Simulation summary

Cr2B in I4/mcm by DFT-PBEsol -> V/N 9 Å3/atom [observed: volume = 9.67 Å³/atom (diffraction)]
GeNiPdPt2Si in P3m1, 4 + 4 superlattice by DFT-PBEsol -> V/N 14 Å3/atom
BNiPd in P4/nbm, 2 + 2 superlattice by MACE-MPA-0 (machine-learned potential) -> V/N 11 Å3/atom
Nb3Si2Ti3 in Pmm2, 1 + 1 superlattice by TPSS -> V/N 16 Å3/atom
BaMg2Sb2 in I4/mmm by PET-OMat-S (machine-learned potential) -> V/N 31 Å3/atom [observed: BaMg2Sb2 (P-3m1): volume = 31.92 Å³/atom (diffraction)]
Bi4MgPb2Zn in P4/mmm, 2 + 2 superlattice by PET-OMat-S (machine-learned potential) -> V/N 29 Å3/atom
PoSSn4Te2 in Fmm2 by DFT (r2SCAN) -> V/N 32 Å3/atom
ZrV2C in Cmcm by DFT-PBEsol -> V/N 12 Å3/atom
PbGe3C in Imm2 by SevenNet-l3i5 (machine-learned potential) -> V/N 20 Å3/atom
Ag4AsBi2PSr4 in P3m1, 1 + 1 superlattice by DFT (r2SCAN) -> V/N 27 Å3/atom
CoGa2Ni in P4/mmm, 3 + 3 superlattice by DFT-PBEsol -> V/N 12 Å3/atom
CaAsH in R3m by PBEsol+D3(BJ) -> V/N 17 Å3/atom
PdPtB in P2/m, 2 + 2 superlattice by DFT (r2SCAN) -> V/N 13 Å3/atom
hcp silver by PET-MAD-S 1.6 (machine-learned potential) -> V/N 17 Å3/atom [observed: volume = 17.81 Å³/atom (diffraction)]
LaGaTe2 in Pmn21 by DFT (r2SCAN) -> V/N 30 Å3/atom
CdTiAlGa in Pmmm, 1 + 1 superlattice by hybrid DFT (HSE06) -> V/N 17 Å3/atom
AuCuTi in P6/mmm, 2 + 2 superlattice by DFT-PBEsol -> V/N 15 Å3/atom
Cu4GeS2SnTe4 in Pmm2, 1 + 1 superlattice by hybrid DFT (HSE06) -> V/N 25 Å3/atom
YNi2SiGe in Pma2, 2 + 2 superlattice by r2SCAN+rVV10 -> V/N 15 Å3/atom
KScO2 in P63/mmc by SevenNet-0 (machine-learned potential) -> V/N 14 Å3/atom
WGe2 in I4/mmm by r2SCAN-L -> V/N 15 Å3/atom
Co3Pt in I4/mmm by DFT (LDA) -> V/N 11 Å3/atom
Ca6S4SeTe in C2 by DFT-PBEsol -> V/N 24 Å3/atom
BiNPb3 in P6_3/mmc by PET-OMAD-S (machine-learned potential) -> V/N 25 Å3/atom